Simulation summary

| crystal | space group | case | measured | theory | remark | result |
|---|---|---|---|---|---|---|
| ω-niobium | P6/mmm | +3% uniaxial deformation along [11̄00], cell otherwise fixed | - | EAM (force field) | - | energy relative to the unstrained cell 9.830 meV/atom; uniaxial stress, positive in tension 5.552 GPa |
| SnPtS₄ (tin platinum sulfide) | P3̄m1 | - | - | optB88-vdW | - | mean electron mass 0.45 m_e |
| intermetallic CaMgGa₂ | Fm3̄m | - | - | DFT-PBEsol | - | bulk modulus 46 GPa |
| intermetallic CoAuIn₃ | P3m1 | - | - | MACE-MPA-0 (machine-learned potential) | - | elastic constant C44 34.02 GPa; Poisson's ratio (Hill average) 0.325; longitudinal speed of sound in a polycrystal 3.638 km/s; transverse speed of sound in a polycrystal 1.853 km/s; elastic Debye temperature 227.3 K |
| intermetallic BaNi₃Ag₂ | P6/mmm | - | - | MACE-MPA-0 (machine-learned potential) | - | bulk modulus 76 GPa |
| aluminum nitride | P4₂/mnm | +1.5% [110] uniaxial strain | unstrained AlN (P63mc): volume 10.43 Å³/atom (diffraction) | DFT-r2SCAN | - | volume 10.9 Å³/atom |
| InAlSSe | Pm | - | - | DFT (LDA) | - | calculated band gap 0.98 eV |
| SrCu₂O₂ (strontium copper oxide) | I4₁/amd | - | a = 5.48 Å (single crystal, X-ray diffraction) | DFT-r2SCAN | - | mean distance to the nearest neighbour 1.964 Å; lattice constant a 5.456 Å; mean distance from Sr to its 6 nearest neighbours 2.637 Å |
| δ-TaNO | - | - | TaNO (P21/c): band gap 2.37 eV (powder, optical) | rev-vdW-DF2 | - | calculated band gap 1.51 eV |
| Cu4Hg2SiGeS8 | Pm | +0.5% uniaxial strain along [100] | - | CHGNet 0.3.0 (machine-learned potential) | - | lowest optical phonon at the zone centre (negative if imaginary) 20.93 cm⁻¹ |
| intermetallic TiAgGa | Amm2 | - | - | PBEsol+DMFT | - | largest lasting moment of a d shell in the paramagnet 0.387 μB; largest instantaneous moment of a d shell 1.700 μB; mass enhancement of the quasiparticles 1.339 |
| Mg3ScAg4 | P4/mmm | - | - | MACE-MPA-0 (machine-learned potential) | - | energy of formation -0.25 eV/atom |
| Sn₄STe₃ | R3̄m | +2% [112̄0] uniaxial strain | - | DFT-r2SCAN | - | lattice constant c 42.61 Å; density 6.085 g/cm³; mean distance to the nearest neighbour 3.077 Å; shortest distance from S to its first shell of neighbours 2.931 Å; longest distance from S to its first shell of neighbours 2.985 Å; mean transverse strain -0.669 % |
| Zr₃SeTe₅ | P3m1 | - | - | LDA (VWN) | - | calculated band gap 0.00 eV |
| intermetallic Zn₅Ag | P4/mmm | - | - | DFT-r2SCAN | - | density 8.183 g/cm³; mean distance to the nearest neighbour 2.710 Å; lattice constant a 2.759 Å; lattice constant c 11.59 Å; mean distance from the Zn site to its 12 nearest neighbours 2.740 Å |
| intermetallic SrCuIn₂Sn | I4mm | - | - | DFT-HSE06 | - | density of states within about 0.2 eV of the Fermi level 0.212 states/eV per atom |
| CuAuZnGeS₄ | I4̄ | - | - | mBJ | - | mean electron mass 0.23 m_e |
| intermetallic MgLaPd₂Ga | I4̄m2 | - | - | DFT-r2SCAN | - | volume 20.4 Å³/atom |
| intermetallic Nb₄V₂Cu₃Au | Amm2 | - | - | PET-OMAD-S (machine-learned potential) | - | transverse speed of sound in a polycrystal 2.188 km/s; elastic Debye temperature 299.1 K |
| HfV₃C₂N₂ | P3m1 | - | - | DFT-r2SCAN | - | volume 9.9 Å³/atom |
| Ca2Pd3Si | R-3m | +1% biaxial strain in the (11-20) plane | - | PET-OMat-S (machine-learned potential) | - | volume 18.8 Å³/atom |
| AgCu2SbTe4 | I-42m | -0.75% biaxial strain in the (110) plane | - | DFT-PBEsol | - | calculated band gap 0.00 eV |
| YGaAl₂N₄ (yttrium gallium aluminum nitride) | Pmm2 | +3.6% uniaxial deformation along [010], cell otherwise fixed | - | DFT-PBEsol | - | lowest optical phonon at the zone centre (negative if imaginary) 128.2 cm⁻¹; mean electronic relative permittivity 6.071; long-wavelength refractive index (mean over directions) 2.464 |
| Zr₄Rh₄BiSb₃ (zirconium rhodium bismuth antimonide) | P4̄3m | - | - | DFT-r2SCAN | - | volume 21.1 Å³/atom |
| boron phosphide | P6₃/mmc | - | - | DFT (LDA) | - | highest zone-centre vibration of the computed cell 972.9 cm⁻¹ |
| Cs₂SrF₄ (cesium strontium fluoride) | I4/mmm | +1% (001) biaxial strain | - | PBEsol+D3(BJ) | without LO-TO splitting | top optical phonon 408 cm-1 |
| InAlO₃ (indium aluminum oxide) | R3m | +0.5% [112̄0] uniaxial strain | - | PBEsol+D3(BJ) | - | volume 10.9 Å³/atom |
| intermetallic CdNbPt₂ | P4/mmm | - | - | DFT-HSE06 | doubtful | mean Fermi velocity 8.055 10⁵ m/s |
| SrRhSn | P4/nmm | - | - | HISS | - | density of states within about 0.2 eV of the Fermi level 0.446 states/eV per atom |
| intermetallic NbW₃ | P4/mmm | - | - | DFT-HSE06 | - | energy of formation -0.06 eV/atom |
| In₄SiGe₃O₁₄ | R3̄m | - | - | DFT-PBEsol | - | bulk modulus 220 GPa |
| Tl2Ga3P3S3 | Pm | - | - | PBEsol+D3 | - | energy of formation -0.31 eV/atom |